Simulation summary

At the HSE06@PBE level, tetragonal MgSn5O6 (P4mm) ((001) in-plane biaxial strain of -1%) shows a calculated smallest direct gap of 1.937 eV.
According to DSH, tetragonal ZrGeO4 (P4/nbm) ((001) in-plane biaxial strain of +2%) has a calculated band gap of 6.19 eV.
According to DFT (PBEsol), trigonal Ta3MoN2 (P3m1) ((0001)-plane biaxial strain: +3%, cell clamped out of plane) has a density of states within about 0.2 eV of the Fermi level of 0.515 states/eV per atom, an energy relative to the unstrained cell of 39.56 meV/atom and a mean in-plane stress, positive in tension of 15.56 GPa.
According to DFT (PBEsol), monoclinic Cd4SnSiO8 (P2/m) (at 4.5 GPa) (remark: doubtful) has a hole mass (harmonic mean over directions) of 4.839 m_e.
At the MACE-MPA-0 (machine-learned potential) level, tetragonal Co4Rh5Zn (P4/mmm) shows an energy of formation of 0.00 eV per atom.
According to DFT (r2SCAN), TiZnAl (P63/mmc) (+2% uniaxial strain along [1-100], other dimensions held) (remark: doubtful) has a density of states within about 0.2 eV of the Fermi level of 0.482 states/eV per atom.
At the PBEsol+DMFT level, cubic Ba2FeTaO6 (Fm-3m) (P4/mmm-ordered, unlike-pair fraction 100%) (remark: not the ground state) shows a calculated band gap of 3.44 eV.
At the GFN1-xTB (tight binding) level, monoclinic Pb7STe6 (C2/m) ((001) in-plane biaxial strain of +1%) shows a volume of 29.1 Å³ per atom.
Experimentally, C6F4I2 (P21/c) has a volume of 17.39 Å³/atom (180 K, diffraction). According to HSE06+D3, monoclinic C6F4I2 (P2_1/c) has a volume of 18.7 Å³ per atom.
At the HSE06+D3 level, monoclinic SnH2F2 (C2/c) (at 2 GPa) (remark: doubtful: it relaxed to a cell whose proportions differ from the given one's by over 8%) shows a volume of 11.8 Å³ per atom.
At the PBEsol+SOC level, hexagonal TiMnAs (P-62m) (remark: doubtful: the run may have ended in a false, metastable or unconverged electronic or spin state) shows a net moment of 0.16 μB per atom.
At the hybrid DFT (HSE06) level, cubic Ir7Al (Fm-3m) (remark: doubtful: it includes the strain energy of another functional's geometry) shows an energy of formation of -0.29 eV per atom.
At the MN15 level, orthorhombic YSCl (Pmmn) shows a calculated band gap of 5.43 eV.
At the rVV10 level, HfTiNb2Se2Te6 (P1) shows a volume of 27.5 Å³ per atom.
According to DFT (LDA), La2S2Te (I4/mmm) has a calculated band gap of 1.01 eV.
At the DFT (PBEsol) level, trigonal Ba3As2S8 (P-3m1) ((0001) in-plane biaxial strain of -1.5%) shows a hole mass (harmonic mean over directions) of 0.602 m_e, a median energy of the optical transitions of 5.602 eV, an energy relative to the unstrained cell of 3.499 meV/atom and a mean in-plane stress, positive in tension of -1.430 GPa.
According to OFR2, trigonal Nb3TiGe2Sn2 (P3m1) has a volume of 19.4 Å³ per atom.
At the DFT (PBEsol) level, tetragonal NiLi8 (I4/mmm) shows a density of states within about 0.2 eV of the Fermi level of 0.446 states/eV per atom.
At the DFT (r2SCAN) level, tetragonal Mn2GeSn (P4/mmm) (in the Mn2GeAl lattice) shows a density of states within about 0.2 eV of the Fermi level of 0.798 states/eV per atom, a mean Fermi velocity of 3.424 10⁵ m/s, a spin polarisation near the Fermi level of -27.21 % and a largest spin moment on one atom of 2.243 μB.
According to CHGNet 0.3.0 (machine-learned potential), Zr5Te4 (I4/m) (+2% uniaxial strain along [100]) has an energy relative to the unstrained cell of 0.921 meV/atom and a uniaxial stress, positive in tension of 0.560 GPa.
At the DFT (LDA) level, monoclinic CaIn2SiO6 (Cc) ((001) in-plane biaxial strain of -3.6%) shows a calculated smallest direct gap of 2.298 eV.
At the revTPSS level, orthorhombic Ti2SiGe (Pmmm) (remark: doubtful: it includes the strain energy of another functional's geometry) shows an energy of formation of -0.61 eV per atom.
At the DFT (r2SCAN) level, trigonal ZrNb5C4 (P3m1) shows an energy of formation of -0.53 eV per atom.
According to DFT (PBEsol), orthorhombic K2Sc2O2TeS (Pmm2) (in the K2Ga2O2TeS lattice) has a density of states within about 0.2 eV of the Fermi level of 0.236 states/eV per atom.